Calculations on a sheet of ScGe2Sb3Te8 (space group Cm) (2 layers) with HSE12 yield a calculated bandgap energy of 0.0 eV.
Calculations on a neutral P antisite on the Ga site (P_Ga) (4-fold site) in Ga2Al4N3P3 (space group Cm) (supercell size: 24 atoms) with r2SCAN yield a largest displacement of a host atom of 0.691 angstrom.
Calculations on LuSc3H4O4Se4 (space group Cm) with BEEF-vdW (remark: doubtful: it includes the strain energy of another functional's geometry) yield a mixing energy relative to LuHOSe and ScHOSe in the P21/m structure of 3.768 meV atom⁻¹.
Calculations on a (100)-oriented FeTi2Si2 surface (space group P4/mbm) (slab thickness = 6.0 Å) with r2SCAN+rVV10 (remark: doubtful) yield a surface formation energy of 2.6 J/m2.
With HSEsol, we obtain for RbCuMnTe2 (space group F222) a calculated bandgap energy of 1.7 eV.
With PBEsol, we obtain for Rh3Co2Ru2Ti (space group Pmm2) a ρ of 10.79 g/cc, an average nearest-neighbor distance ⟨dNN⟩ of 2.578 angstrom, an a-axis length of 2.702 angstrom, a b lattice parameter of 4.198 angstrom, a c-axis lattice parameter of 9.179 angstrom and a mean interatomic distance between cobalt and its 12 nearest neighbouring atoms of 2.617 angstrom.
With GAM, we obtain for vanadium(III) fluoride (space group Pnma) an average DOS within approximately ±0.4 eV of the Fermi level of 0.696 states/eV per atom, a spin polarization near the Fermi level of 100 % and a maximum local spin moment of 1.949 Bohr magnetons.
With BEEF-vdW, we obtain for a neutral vacant N site (Va_N) (next to 2 Hf and 4 Zr) in Hf2Zr5NbN8 (space group P2/m) (relative to the pure elements, supercell of 32 atoms) (remark: doubtful: it includes the strain energy of another functional's geometry) a defect formation enthalpy ΔHf of 3.1 eV.
Calculations on potassium tetrafluoronickelate(II) (space group I4/mmm) with PBEsol (remark: not the ground state) yield a volume per atom of 15 A^3/atom. Experiment gives K2NiF4 (I4/mmm) a volume of 15.06 Å³/atom (diffraction).
With HSE06, we obtain for a (010)-oriented ordered Pb2CdS1.5Se1.5 surface (space group C2/m) (slab thickness = 12.4 Å) a calculated min. direct gap of 1.899 eV.
With r2SCAN+D3(BJ), we obtain for a (11-20)-oriented 4H-silver surface (space group P63/mmc) (slab thickness = 7.2 Å) (remark: doubtful) an electron work function of 4.1 eV. When Ag (fcc, Fm-3m) is measured, the work function is 4.26 eV.
Calculations on Mg substituting for Li in LiN3 (space group C2/m) (1 in 12) with PBEsol yield a calculated widest band gap in the vicinity of the Fermi level of 3.245 eV and a calculated energy gap between occupied and unoccupied states of 0.000 eV.
Calculations on ferric phosphate (space group P-1) with PBEsol yield a maximum local spin moment of 3.775 Bohr magnetons. As measured, FePO4 (Pnma) has an ordered moment of 4.15 μB (for Fe, at 2 K, by neutron diffraction, on a powder).
With r2SCAN, we obtain for YNbIr2Sb2 (space group Pmn21) a CBM effective mass of 0.69 mₑ.
Calculations on the neutral Cu interstitial (Cu_i) in FrRuF6 (space group R-3m) (supercell size: 24 atoms) with TASK yield a net μ_spin per cell of 8 Bohr magnetons and a maximum local spin moment of 2.250 Bohr magnetons.
Calculations on Li2CoGeS4 (space group Pc) with HSE06 yield an a-axis length of 6.237 angstrom, a b lattice parameter of 6.556 angstrom and a c-axis lattice parameter of 10.02 angstrom.